{"compound": "Ca2NiMoO6", "space_group": "Cmc21, no. 36", "method": "r2SCAN+U", "atomic volume [Å³ per atom]": 15.5}
{"compound": "Fe7B3", "space_group": "P63mc, no. 186", "method": "DFT-PBEsol", "atomic volume [Å³ per atom]": 9.0}
{"compound": "Na3Os2Sb5", "space_group": "Pc", "system": "no spin", "method": "DFT (r2SCAN)", "atomic volume [Å³ per atom]": 23.8}
{"compound": "Cs2O (caesium oxide)", "space_group": "P-3m1, no. 164", "method": "r2SCAN+rVV10", "atomic volume [Å³ per atom]": 32.4, "lab value": "Cs2O (R-3m): volume = 33.10 Å³/atom (diffraction)"}
{"compound": "LiAsF6 (lithium hexafluoroarsenate)", "space_group": "R-3, no. 148", "method": "r2SCAN+rVV10", "atomic volume [Å³ per atom]": 11.0}
{"compound": "GeMoO5", "space_group": "P-1", "method": "r2SCAN+rVV10", "atomic volume [Å³ per atom]": 10.3}
{"compound": "BiCuNi2O4", "space_group": "Cmce, no. 64", "system": "spin-restricted", "method": "r2SCAN+rVV10", "atomic volume [Å³ per atom]": 11.8}
{"compound": "GeV2S4", "space_group": "Pm, no. 6", "method": "r2SCAN+rVV10", "atomic volume [Å³ per atom]": 18.4}